First-principles data

LiRbGeF6 in P312, No. 149 by PET-MAD-S 1.6 (machine-learned potential) -> cell volume per atom 15.4 Å³/atom
wurtzite CdTe in P63mc, No. 186 by GGA-PBEsol -> cell volume per atom 34.2 Å³/atom; vs observed: CdTe (F-43m): volume = 34.01 Å³/atom (diffraction)
Bi2ScAlO6 in R3 by r2SCAN meta-GGA -> cell volume per atom 12.4 Å³/atom
ScSbSe3 in P21/m, -2% uniaxial strain along [100] by rVV10 -> cell volume per atom 26.9 Å³/atom
CdAg2GeSeTe3 in Cm, No. 8, +1% [100] uniaxial strain by r2SCAN meta-GGA -> cell volume per atom 30.8 Å³/atom
BaZn2As2 in P4/mmm by r2SCAN meta-GGA -> cell volume per atom 22.5 Å³/atom; vs observed: BaZn2As2 (Pnma): volume = 23.19 Å³/atom (diffraction)
AgRhMg4 in P4/mmm, No. 123, under 3 GPa by r2SCAN meta-GGA -> cell volume per atom 17.2 Å³/atom
ZnCuMgSr in R3m, No. 160 by WC -> cell volume per atom 23.4 Å³/atom
AgZn4Al2 in C2/m by PET-OMAD-S (machine-learned potential) -> cell volume per atom 15.7 Å³/atom
LaOBr in P4/nmm, No. 129 by GGA-PBEsol -> cell volume per atom 20.7 Å³/atom; vs observed: volume = 21.07 Å³/atom (diffraction)
In4Sc3Si2 in P-62m, No. 189 by r²SCAN+SOC -> cell volume per atom 21.1 Å³/atom
Pd2SrAs2 in I4/mmm, No. 139 by PET-OMAD-S (machine-learned potential) -> cell volume per atom 19.5 Å³/atom
ZnCuTiMg in F-43m, No. 216, (110) plane strained biaxially by +3% by SevenNet-l3i5 (machine-learned potential) -> cell volume per atom 16.1 Å³/atom
BiZnK2Cs2P in R3m, No. 160 by GGA-PBEsol -> cell volume per atom 42.4 Å³/atom
RhIr2Fe in I-4m2, No. 119, under 4 GPa by r²SCAN+rVV10 -> cell volume per atom 13.4 Å³/atom
CIN in R3m, No. 160, under 2 GPa by DFT-LDA -> cell volume per atom 20.0 Å³/atom
hexagonal LiIO3, (0001) plane strained biaxially by +0.8% by PET-OMAD-S+D3(BJ) (machine-learned potential) -> cell volume per atom 12.2 Å³/atom; vs observed: unstrained LiIO3 (P63): volume = 13.44 Å³/atom (diffraction)
Zn2Ge in Fm-3m by DFT-LDA -> cell volume per atom 16.8 Å³/atom
Zn2Ag2Cu2Y in Imm2, No. 44 by GGA-PBEsol -> cell volume per atom 15.9 Å³/atom
CuIn7Au4 in P-43m, No. 215 by r2SCAN meta-GGA -> cell volume per atom 22.6 Å³/atom
MoTa5 in C2/m, No. 12 by r2SCAN meta-GGA -> cell volume per atom 17.6 Å³/atom
BaAuInGe2 in I4mm by OFR2 -> cell volume per atom 24.0 Å³/atom
A15 Nb3Si in Pm-3n, +0.5% uniaxial strain along [110] by r2SCAN meta-GGA -> cell volume per atom 16.6 Å³/atom; vs observed: unstrained Nb3Si (Pm-3m): volume = 18.79 Å³/atom (diffraction)
SrCaAuSb in F-43m, +0.75% uniaxial strain along [100] by r2SCAN meta-GGA -> cell volume per atom 28.5 Å³/atom
Y5Sc3O4 in C2 by MS-PBEl -> cell volume per atom 18.9 Å³/atom
Al5P4As in I-4 by PET-OMat-S (machine-learned potential) -> cell volume per atom 21.4 Å³/atom
PtCoMoTa in Pmmm, No. 47 by DFT-LDA -> cell volume per atom 14.0 Å³/atom
Al2InGa2As5 in Cm by PBEsol+D3(BJ) -> cell volume per atom 23.3 Å³/atom
ilmenite TiNiO3 by HSE06 hybrid DFT (remark: not the ground state) -> cell volume per atom 10.0 Å³/atom; vs observed: volume = 10.08 Å³/atom (diffraction)
VGe in P213 by r2SCAN meta-GGA -> cell volume per atom 14.2 Å³/atom
SnLa3N in Imm2, No. 44 by MACE-MPA-0 (machine-learned potential) -> cell volume per atom 28.4 Å³/atom
ordered Zr0.5Ti0.5Se2 in P2/m, No. 10, (100) plane strained biaxially by -3% by HSE06+D3(BJ) -> cell volume per atom 21.0 Å³/atom; vs observed: unstrained Zr0.5Ti0.5Se2 (P2/m): volume = 23.13 Å³/atom (diffraction)